Computed values

CoAg in R-3m by PET-OMat-S (machine-learned potential) → mean atomic volume 14.5 Å3/atom
α-BW in I4₁/amd by SevenNet-0 (machine-learned potential) → mean atomic volume 10.6 Å3/atom [experimental value: volume 10.27 Å³/atom (diffraction)]
CoMoSi₄ in Cmmm by MACE-MPA-0 (machine-learned potential) → mean atomic volume 12.7 Å3/atom
Co3NiSi8 in Pm-3m by GFN1-xTB (tight binding) → mean atomic volume 13.9 Å3/atom
InSe₄Ta₄Te₄ in F-43m by PET-OMAD-S (machine-learned potential) → mean atomic volume 25.6 Å3/atom
Ga3AlPAs3 in R3m by GGA-PBEsol → mean atomic volume 22.1 Å3/atom
CN₄Ti₅ in Immm by PET-OMat-S (machine-learned potential) → mean atomic volume 9.7 Å3/atom
MgO₂Pt in R-3m by MACE-MPA-0 (machine-learned potential) → mean atomic volume 11.8 Å3/atom
MoS₅SeW₂ in Cm by PBE+D3(BJ) → mean atomic volume 17.8 Å3/atom
ordered AlP₀.₂As₀.₈ in R3m by GGA-PBEsol → mean atomic volume 22.4 Å3/atom
Ta3Nb3PN5 in C2 by GGA-PBE → mean atomic volume 11.8 Å3/atom
Br₅CdClCs₂Pb in P4/mmm by PET-OMat-S (machine-learned potential) → mean atomic volume 38.5 Å3/atom
Be2TeSe in P-4m2 by GFN1-xTB (tight binding) → mean atomic volume 19.3 Å3/atom
PtAuSn8 in C222 by GGA-PBE → mean atomic volume 25.4 Å3/atom
Zn2SSe in P3m1 by GGA-PBE → mean atomic volume 21.8 Å3/atom
B4AlSbAs4 in Cm by GGA-PBE → mean atomic volume 16.6 Å3/atom